Simulation summary

antifluorite Na2O by DFT-PBEsol (remark: without LO-TO splitting) → maximum zone-center phonon frequency (no LO-TO splitting) 281 1/cm
3C-SiC (F-43m, #216), -3% strain along the [001] axis, no transverse cell relaxation by DFT-PBE → hole effective mass (harmonic mean over directions) 0.496 m_0, total energy per atom referenced to zero strain 11.43 meV per atom, uniaxial stress (tension positive) -11.76 GPa [observed: unstrained SiC (3C, F-43m): hole mass = 0.45 m_e]
AuInSn (P4/nmm) by DFT-r2SCAN → enthalpy of formation -0.2 eV/atom
NaPF6 (Fm-3m, #225), +3% (001) biaxial strain by DFT-r2SCAN (remark: doubtful) → total energy per atom referenced to zero strain 3.747 meV per atom
rock-salt ScN (Fm-3m) by PBE+SOC → average volume per atom 12 Å³ per atom [observed: volume = 10.94 Å³/atom (diffraction)]
rock-salt TiN (Fm-3m), +1% biaxial strain in the (110) plane, other dimensions held by DFT-PBEsol → electron-phonon coupling constant λ 0.710, electron mean free path at 300 K 3.945 nm
BaCO3 (R3m, #160), uniaxial [0001] strain of +3% by MACE-MPA-0 (machine-learned potential) → total energy per atom referenced to zero strain 1.661 meV per atom, uniaxial stress (tension positive) 1.131 GPa
O3-CoNaO2 (R-3m, #166) by DFT (LDA) → electron band mass 1.05 m_0
TaWMo2 (P2/m) by optB86b-vdW → enthalpy of formation -0.1 eV/atom
rock-salt SrTe, at p = 4 GPa by DFT-r2SCAN → average volume per atom 34 Å³ per atom
GeSiC2 (P-6m2, #187), [11-20]–[0001] shear strain: +0.75% by PBE+D3(BJ) → bulk modulus B 87 GPa
PbSr (Cmcm, #63) by LAK → DOS near E_F (about ±0.2 eV) 0.433 states/eV per atom
GaScYN3 (P3m1, #156), -2.25% (0001) biaxial strain by DFT-PBEsol → hole effective mass (harmonic mean over directions) 0.553 m_0, G_Hill 101.7 GPa, Young's modulus E in the Hill approximation 265.3 GPa, c11 400.1 GPa, c12 165.7 GPa
PbMg8Ge3 (Pm-3m, #221) by PET-OMAD-S (machine-learned potential) → shear sound speed (polycrystalline) 2.914 km s⁻¹, Debye temperature (elastic) 339.1 K
Al2RuTi (F-43m, #216) by DFT-PBEsol → bulk modulus B 172 GPa
RuNbN (P4/nmm, #129) by DFT-PBEsol → basal-plane ρλ 6.042 10⁻¹⁶ Ω m², (ρλ)_c 26.40 10⁻¹⁶ Ω m², ν_H 0.285, longitudinal sound velocity v_l (polycrystalline) 7.249 km s⁻¹, shear sound speed (polycrystalline) 3.976 km s⁻¹, Debye temperature (elastic) 580.3 K